Computed values

[DFT (r2SCAN)] ZrLa₆O₁₂ (314̄2) surface in R3̄, rhombohedral: specific surface energy = 0.71 J m⁻²
[DFT (r2SCAN)] Au₂SrS₂ in I4₁/amd, tetragonal: ΔE_f = -1.05 eV/atom
[DFT (r2SCAN)] Tb2Se3 in Pnma: ΔE_f = -2.19 eV/atom
[hybrid DFT (HSE06)] Zn₂K₂O₃ in P2₁/c, monoclinic: computed VBM–CBM gap = 3.15 eV
[DFT (r2SCAN)] Al₆Ag₄Ba in P6̄m2, hexagonal: lowest principal value of ρ_e-ph at 300 K from r2SCAN with any correction for spin-orbit interaction = 12.53 uOhm cm
[DFT (r2SCAN)] Gd6NiTe2 in P-62m: r2SCAN BTE mean free path Λ_50 at 50% thermal conductivity accumulation at 300 K = 15.1 nm, four-phonon contribution to the total scattering rate of heat-carrying phonons at 300 K (BTE, r2SCAN) = 6.3 %
[DFT (r2SCAN)] GaRuHf in P6̄2m, hexagonal: ΔE_f = -0.64 eV/atom
[DFT (r2SCAN)] Ga2GeO5 in I41/amd: computed VBM–CBM gap = 3.21 eV
[r2SCAN with the coupling to phonons] Ni₅La₂B₄ in C2/m, monoclinic: linear specific heat coefficient γ_el (r2SCAN, incl. any SOC correction) = 15.06 mJ/(mol K²)
[DFT (r2SCAN)] MgBi₆O₁₂ (0001) surface in R3̄, rhombohedral (remark: perhaps lowered by a distortion): specific surface energy = 0.23 J m⁻²
[DFT (r2SCAN)] Hf₅ScN₆ in C2/m, monoclinic: net spin moment = 0.00 μ_B/atom
[hybrid DFT (HSE06)] AlGeAs in R3m, rhombohedral: computed smallest direct band-gap energy E_g,dir = 1.43 eV
[r2SCAN+rVV10] ZnLa₅I₄ in I4/m, tetragonal: net spin moment = 0.00 μ_B/atom
[DFT (r2SCAN)] Pt₉WMg₂ (113) surface in P4/mmm, tetragonal: work function Φ = 5.06 eV
[strained cells' stresses (r2SCAN+rVV10)] 1T-SnSe2 in P-3m1, temperature: 600, carriers: holes, doping: 19: longitudinal modulus used as AMSET input = 59 GPa
[hybrid DFT (HSE06)] CuYBaTe₃ in Cmcm, orthorhombic: computed VBM–CBM gap = 1.18 eV
[r2SCAN+rVV10] LaHf2F11 in Ibam, (100) surface: specific surface energy = 0.76 J m⁻²
[optB86b-vdW] PbTe₂ in P3̄m1, trigonal: net spin moment = 0.00 μ_B/atom
[hybrid DFT (HSE06)] Lu₄Ba₃O₉ in R3, rhombohedral: computed smallest direct band-gap energy E_g,dir = 5.07 eV, computed electronic band gap E_g with SOC included = 5.04 eV, density = 8.03 g/cc, energy relative to competing phases = -9 meV per atom; vs expt.: band gap 5.64 eV (powder, diffuse reflectance)
[DFT (r2SCAN)] Cd₂CaSrO₄ in R3̄m, rhombohedral: computed E_P at the smallest direct gap = 0.02 eV
[r2SCAN+rVV10] TaBe2 in Fd-3m: mean atomic volume = 11.4 Å³/atom
[rev-vdW-DF2] AgBaSeF in P4/nmm, tetragonal: net spin moment = 0.00 μ_B/atom
[DFT (r2SCAN)] Zr₃N₂ (112̄3) surface in R3̄c, rhombohedral: work function Φ = 3.61 eV
[r2SCAN+rVV10] Zn5Te4S in Imm2: density = 5.52 g/cc, energy relative to competing phases = 30 meV per atom, energy of cohesion = 2.74 eV/atom
[r2SCAN with the coupling to phonons] YPd2In in Fm-3m: r2SCAN Sommerfeld coefficient = 7.34 mJ/(mol K²)
[hybrid DFT (HSE06)] ZnHg₂Te₃ in Imm2, orthorhombic, temperature: 300: lattice part of the thermal conductivity parallel to c at 300 K (Boltzmann transport theory, HSE06 hybrid DFT) = 1.36 W/m·K
[DFT (r2SCAN)] SnPd₂BaAs in P2₁/m, monoclinic: mean atomic volume = 22.6 Å³/atom
[DFT (r2SCAN)] Hg₃Se₂S (331̄) surface in Cc, monoclinic: specific surface energy = 0.21 J m⁻²
[DFT (r2SCAN)] Ti₃MgN₄ in Cmmm, orthorhombic: lowest principal value of ρ_e-ph at 300 K from r2SCAN with any correction for spin-orbit interaction = 29.04 uOhm cm
[DFT (r2SCAN)] HgMg₃O₄ (010) surface in Pmn2₁, orthorhombic: ionization energy = 6.09 eV
[r2SCAN+rVV10] La₄NCl₅ (100) surface in C2/m, monoclinic: specific surface energy = 0.28 J m⁻²
[DFT (r2SCAN)] Mg3TeSe2 in Cmc21, temperature: 300, grain: 20: c-axis lattice thermal conductivity at 300 K from the Boltzmann transport equation with r2SCAN = 11.22 W/m·K